Task: estimate the DFT-LDA result for Ta7Fe in I4/mmm.
Answer: N(E) within ~0.2 eV of EF 0.923 states/eV per atom

Q: What does hybrid DFT (HSE06) give for Cs2BaSrTe2F2 in P4mm (at 3 gigapascals)?
A: The unit cell dimension a is 4.786 Å, the c-axis lattice parameter is 10.54 Å, the density ρ is 5.393 g cm⁻³, the mean nearest-neighbour distance is 3.027 Å, the shortest Ba–X distance (X in the first shell) is 2.658 Å and the maximum first-shell Ba–neighbour separation r_max is 2.658 Å.

Task: estimate the DFT (PBEsol) result for PdCu in Pnma.
Answer: volume 13 A^3/atom
Experimentally, PdCu (Pm-3m) has a volume of 13.34 Å³/atom (diffraction).

Task: estimate the DFT-LDA result for Cd5S2SeTe2 in I4mm.
Answer: volume 24 A^3/atom